First-principles data

## AlTa2HfC2 in P6_3/mmc, #194, Ge_C, substituted fraction x = 1/16
PET-OMAD-S (machine-learned potential) results
ΔE_sub: 4.16 eV

## WTiSi4 (100) surface in C2/m, #12, 13.6 Å thick film
WC results
remark: doubtful: it includes the strain energy of another functional's geometry
surface energy: 1.42 J/m^2

## HfZrC in P3m1, neutral Zr vacancy, 27-atom cell, from the pure elements
r2SCAN meta-GGA results
defect formation enthalpy ΔHf: 4.67 eV

## Co2Y3 (10-11) surface in P-3m1, #164, 9.8 Å thick film
HSE06 hybrid DFT results
computed E_gap: 0.00 eV

## ordered W0.5Mo0.5S1.5Se0.5 in Pmc2_1, #26, two-dimensional (2D) nanosheet, 1 layer thick
HISS+SOC results
remark: doubtful
ionization energy: 6.27 eV

## ScGeSb3Te7 in P3m1, #156, Bi_Te (site 6 of 7), substituted fraction x = 1/28
r2SCAN meta-GGA results
remark: doubtful: it includes the strain energy of another functional's geometry
ΔE_sub: 1.11 eV

## AgCoF4 in P2/m, Rh substituting for Co, 1 in 4
HSE06 hybrid DFT results
remark: doubtful
computed largest eigenvalue gap in the neighborhood of the Fermi level: 1.490 eV

## WNb3C4 (11-20) surface in R-3m, #166, 7.8 Å thick film
r2SCAN meta-GGA results
mean density of states in a window of roughly ±0.2 eV centred on EF: 0.472 states/eV per atom

## BiGa2SbO8 (010) surface in Cmmm, #65, 10.0 Å thick film
PBEsol+D3(BJ) results
ionization energy: 7.52 eV

## thortveitite-type In2Si2O7, W_Si, substituted fraction x = 1/6
mTASK results
M_tot per cell: 2 μB
largest on-site spin moment: 1.529 μB

## MnSr2S2F2 in P-4m2, #115
GW (G0W0 from r²SCAN) results
computed largest eigenvalue gap in the neighborhood of the Fermi level: 4.657 eV
computed E_LUMO − E_HOMO: 4.657 eV

## GaCr2C in R3m, #160
PET-OMat-S (machine-learned potential) results
arithmetic mean of the Voigt and Reuss shear moduli: 115.5 GPa
aggregate Young's modulus Y (VRH): 282.0 GPa
C11: 314.9 GPa
C12: 78.79 GPa
C13: 101.8 GPa
C33: 323.2 GPa

## Ti3InS6 in R-3, neutral In vacancy, 40-atom cell, from the pure elements
r2SCAN meta-GGA results
defect formation enthalpy ΔHf: 0.45 eV

## Ni7IrGeSi7 in Pm, #6, Zn_Ni (site 7 of 7), substituted fraction x = 1/14
optPBE-vdW results
mean density of states in a window of roughly ±0.4 eV centred on EF: 0.327 states/eV per atom

## ZrSc6S8 in Fm-3m, #225, neutral Zr_Sc, 30-atom host supercell, chemical potentials taken from the elemental phases
PET-OMat-S (machine-learned potential) results
defect formation enthalpy ΔHf: 0.89 eV

## KO3Br in R3m, (11-20) surface, 5.9 Å film
HSE06@PBE results
ionization energy: 7.70 eV

## MgCu2SiS4 in Pmn21, Ti substituting for Cu, 1 in 8
r²SCAN+rVV10 results
M_tot per cell: 3 μB
largest on-site spin moment: 1.726 μB

## AgZr4 in I4/mmm, #139, neutral C_i, simulation box of 25 atoms
DFT (PBEsol) results
mean density of states in a window of roughly ±0.4 eV centred on EF: 0.936 states/eV per atom

## Co5NiGa6 in Cmmm, (010) surface, 18.1 Å film
HISS results
mean density of states in a window of roughly ±0.2 eV centred on EF: 0.148 states/eV per atom
spin polarisation of the electronic states near the Fermi level: 30.86 %
largest on-site spin moment: 1.813 μB

## Hf3CSb in Cmcm, #63, O_C, substituted fraction x = 1/6
HSE06 hybrid DFT results
ΔE_sub: -2.22 eV

## CrW3CN3 in P3m1, #156
r2SCAN meta-GGA results
lattice constant a: 2.839 Å
unit-cell edge length c: 11.17 Å

## CuSbS2 in C2/c, (110) surface, 14.7 Å film
SOGGA results
electron affinity: 4.40 eV
experimental value: CuSbS2 (phase not stated): electron affinity = 3.43 eV (measured ionisation energy minus 300 K indirect gap, XPS and optical absorption)

## MgCaGe (100) surface in Pnma, #62, 18.5 Å thick film
HSE06 hybrid DFT results
computed E_gap: 0.43 eV

## Cu9Ag2Ca in C2/m, #12, neutral Ag_Cu (site 1 of 3), 36-atom host supercell, chemical potentials taken from the elemental phases
HSE06 hybrid DFT results
remark: doubtful: it includes the strain energy of another functional's geometry
defect formation enthalpy ΔHf: 0.56 eV

## ordered Hf0.8Ti0.2Zn in P4/mmm, #123
PBEsol+DMFT results
largest local d moment surviving at long times in the paramagnet: 0.192 μB
largest instantaneous d-electron local moment: 1.739 μB
quasi-particle mass in units of the bare band mass: 1.085

## epsilon-FeSi-type NiSi
DFT-LDA results
mean density of states in a window of roughly ±0.4 eV centred on EF: 0.356 states/eV per atom

## ordered In0.25Al0.125Ga0.625Sb0.25As0.75 in Fmm2, #42
r2SCAN meta-GGA results
computed E_gap: 0.39 eV

## AlAsSiS in P3m1, #156, two-dimensional (2D) nanosheet, 3-layer
rVV10 results
cleavage energy Ecl: 0.34 J/m^2

## Al2In4P5As in Cm, #8, S_P (site 3 of 5), substituted fraction x = 1/15
r2SCAN meta-GGA results
lattice constant a: 17.90 Å
b: 4.090 Å
unit-cell edge length c: 8.195 Å
⟨dNN⟩ (dopant site, 4-fold coordination): 2.572 Å
atomic volume change ΔΩ/Ω0: 0.080 %

## Np2Se5 in P42/nmc, (001) surface, 10.3 Å film
r2SCAN meta-GGA results
mean density of states in a window of roughly ±0.2 eV centred on EF: 0.573 states/eV per atom
spin polarisation of the electronic states near the Fermi level: 80.99 %

## CaSi2O5 in P-1, #2
HSE06 hybrid DFT results
E_form: -2.97 eV per atom
experimental value: formation enthalpy = -2483 kJ/mol (by high-temperature oxide melt calorimetry)

## SnSi6C in P3m1, #156, neutral V_Si (site 2 of 6), simulation box of 32 atoms
v2-sregTM results
mean density of states in a window of roughly ±0.4 eV centred on EF: 0.205 states/eV per atom